Calculated properties

compound, symmetry, system, functional, remark, result, experiment
La₂ScPdO₆ (lanthanum scandium palladium oxide), #12, "O-site S (4-fold site), 1/18 substitution", DFT-HSE06, doubtful: the cell isn't fully relaxed, density of states within about 0.4 eV of the Fermi energy 0.093 states/eV per atom, -
Rh5Zn, P4/mmm, "(101) surface, 7.8 Å film", DFT-PBEsol, -, density of states within about 0.2 eV of the Fermi energy 1.409 states/eV per atom, -
AgInSbS4, Imma, -, DFT-r2SCAN, -, mean atomic volume 23.2 Å³/atom, -
NaScS₂ (sodium scandium sulfide), #166, "S-site Br, 1/14 substitution", r2SCAN+D3(BJ)-ATM, -, calculated widest band gap in the vicinity of the Fermi level 2.216 eV; calculated electronic gap between occupied and empty levels 0.000 eV, -
Mg-Hf-Ir compound MgHf₂Ir₃, #123, -, HSEsol, doubtful, density of states within about 0.2 eV of the Fermi energy 0.292 states/eV per atom, -
W2S5O, I4/mmm, -, DFT-r2SCAN, -, bulk modulus K 117 GPa, -
full-Heusler Co₂MnGa, -, "Co-site Fe, 1/16 substitution", DFT (LDA), doubtful, density of states within about 0.4 eV of the Fermi energy 0.794 states/eV per atom; DOS spin polarization near E_F 57.69 %; net μ_spin per cell 31.46 Bohr magnetons; largest local magnetic moment (spin contribution) 2.650 Bohr magnetons, -
Ru-Co-Cu-Au compound RuCoCu₄Au₃, #44, -, DFT-PBEsol, -, net magnetization 0.36 μB/atom, -
LiAg₂SbS₄, #82, -, B1WC, -, calculated widest band gap in the vicinity of the Fermi level 1.802 eV; calculated electronic gap between occupied and empty levels 1.802 eV, -
Ni₂SiO₄ spinel, -, -, r2SCAN-L, -, largest local magnetic moment (spin contribution) 1.614 Bohr magnetons, "Ni2SiO4 (Pnma): ordered moment = 2.03 μB (for Ni, 2 K, neutron powder diffraction)"
IrCo, P-6m2, "(11-20) surface, 7.9 Å film", DFT-r2SCAN, -, work function 4.61 eV, -
Ti-Mo-Cu compound Ti₆MoCu, #139, -, DFT-HSE06, -, calculated electronic band gap 0.00 eV, -